DFT results

Measurements on CuAlS2 (chalcopyrite, I-42d) find a bulk modulus of 94 GPa. According to GGA-PBEsol, copper aluminum disulfide in P42/m has a bulk modulus of 14 GPa.
At the rev-vdW-DF2 level, ordered TiS0.75Se0.25Te in P3m1 (lattice fixed to that of Mo4S3SeTe4) shows a spin polarization ratio near the Fermi energy of 2.31 % and a largest local magnetic moment (spin contribution) of 0.136 μB.
When C10H4N4S4 (P21/c) is measured, the optical gap is 2.61 eV (powder, diffuse reflectance). At the PBEsol+D3(BJ) level, C10H4N4S4 in P21/c shows a calculated Eg of 1.80 eV.
At the HSE level, Ag5Se2Cl in C2/m (+2.4% biaxial (001) strain at constant perpendicular cell length) shows a calculated Eg of 1.54 eV.
According to r²SCAN, ordered PbS0.5Te0.5 in R3m (under biaxial strain of -0.5% in the (0001) plane) has a unit-cell parameter a of 4.401 Å, a lattice parameter c of 86.94 Å, a ρ_calc of 7.845 g/cm^3, an average nearest-neighbour interatomic distance of 3.082 Å, a shortest center-to-vertex distance in the Te coordination polyhedron of 3.224 Å and a first-shell Te bond distance (max.) of 3.232 Å.
At the PET-MAD-S 1.6 (machine-learned potential) level, VTa4B6 in Cmmm shows a VRH shear modulus G of 203.8 GPa, a VRH Young's modulus of 479.6 GPa, an isotropic Poisson ratio (VRH) of 0.177, an aggregate compressional wave velocity VP of 6.503 km/s, an aggregate shear-wave velocity VS of 4.074 km/s and a θD^el of 613.5 K.
According to r²SCAN, Ti2TaSn in P42/mmc (+2% biaxial strain in the (001) plane) has a mean atomic volume of 18.6 A^3/atom.
At the MN15-L level, ZrHf2S5Se in P3m1 shows a hole conductivity effective mass (directional harmonic mean) of 0.355 mₑ and a median ħω of optical transitions of 4.895 eV.
According to MS2, PbCdTe2 in R3m (remark: doubtful: it includes the strain energy of another functional's geometry) has a heat of formation of -0.21 eV atom⁻¹.
Experimentally, ZnBr2 (I41/acd) has a volume of 29.42 Å³/atom (diffraction). At the BEEF-vdW level, ZnBr2 in P-3m1 shows a mean atomic volume of 28.1 A^3/atom.
At the r²SCAN level, Ga5InBN7 in R3m shows a hole conductivity effective mass (directional harmonic mean) of 0.608 mₑ.
At the r²SCAN level, CuMoHf6 in Pmmm (lattice fixed to that of Ti6MoCu) shows a θD^el of 301.5 K.
At the HSE level, wurtz-kesterite FeAg2SiS4 (up-up-down-down magnetic structure) shows a total magnetic moment per atom of 0.00 μB per atom.
At the GFN1-xTB (tight binding) level, Al4NP2As in Pm (remark: without LO-TO splitting) shows a highest optical phonon frequency at Γ of 458 cm^-1.
According to PET-OMat-S (machine-learned potential), IrCo2PdSi4 in Pmmm has a softest optical mode frequency at q = 0 (negative if unstable) of -83.07 cm^-1.
According to HSE, Ta6CP5 in Amm2 (remark: doubtful: it includes the strain energy of another functional's geometry) has a heat of formation of -0.39 eV atom⁻¹.
At the HSE level, ZnSc2GdN in P4/mmm (pressure: 10 GPa) shows a total magnetic moment per atom of 1.47 μB per atom.
According to PET-OMAD-S (machine-learned potential), ordered Cd0.75Mg0.25Se0.625Te0.375 in P3m1 (remark: without LO-TO splitting) has a highest optical phonon frequency at Γ of 298 cm^-1.
At the BEEF-vdW level, Au8Ni in I4/mmm (remark: doubtful: it includes the strain energy of another functional's geometry) shows a heat of formation of 0.06 eV atom⁻¹.
According to HSE, SnAl7Ir2Ba2 in P2/m has a calculated Eg of 0.00 eV.
According to r²SCAN, Ru2TiTa in P4/mmm has a DOS near EF (about ±0.2 eV) of 0.944 states/eV per atom and a mean Fermi speed of 3.280 10⁵ m/s.
According to PET-OMat-S (machine-learned potential), Ru4Co4Si3Ge in Pm has a mean atomic volume of 12.3 A^3/atom.
According to GGA-PBEsol, InCdCsCl6 in P312 has an electron band mass of 0.64 mₑ.
At the PBEsol+DMFT level, SnCr6P in Pm-3 shows a calculated Eg of 0.00 eV.
According to GGA-PBEsol, Ti7Te in Fm-3m (remark: without LO-TO splitting) has a highest optical phonon frequency at Γ of 274 cm^-1.
At the rVV10 level, ordered MoReS1.5Te2.5 in P3m1 (pressure: 1 GPa) shows a DOS near EF (about ±0.4 eV) of 0.496 states/eV per atom, a spin polarization ratio near the Fermi energy of 3.53 % and a largest local magnetic moment (spin contribution) of 0.183 μB.
At the LDA level, ordered Zr0.5Ti0.5PdCuAl in P-4m2 (+2.25% [001] uniaxial strain) shows a DOS near EF (about ±0.2 eV) of 0.468 states/eV per atom.
According to r2SCAN+D3(BJ), C12H14Cl2N2O8 in P-1 (pressure: 1.5 GPa) has a calculated Eg of 3.67 eV.
When Fe (Im-3m) is measured, the Poisson's ratio is 0.286 (298 K, approximate), the longitudinal speed of sound is 5900 m/s, or 5.9 km/s (typical value) and the transverse speed of sound is 3.22 km/s (soft iron). According to GGA-PBEsol, hcp Fe in P63/mmc has a single-crystal elastic constant C13 of 167.6 GPa, a single-crystal elastic constant C33 of 667.9 GPa, a single-crystal elastic constant C44 of 186.8 GPa, an isotropic Poisson ratio (VRH) of 0.242, an aggregate compressional wave velocity VP of 7.935 km/s and an aggregate shear-wave velocity VS of 4.632 km/s.
According to GGA-PBEsol, Na2LaInSe4 in P2/m (on the lattice of Na2LaBiSe4) has a VRH shear modulus G of 18.11 GPa, a VRH Young's modulus of 45.38 GPa, an isotropic Poisson ratio (VRH) of 0.253, an aggregate compressional wave velocity VP of 3.405 km/s and an aggregate shear-wave velocity VS of 1.958 km/s.
According to HSE, ordered Ba0.5Sr0.5MgIn3 in C222 (under biaxial strain of -4.5% in the (001) plane) has a mean atomic volume of 27.2 A^3/atom.
At the DSH level, K6OSe2 in P-3m1 shows a calculated Eg of 3.86 eV.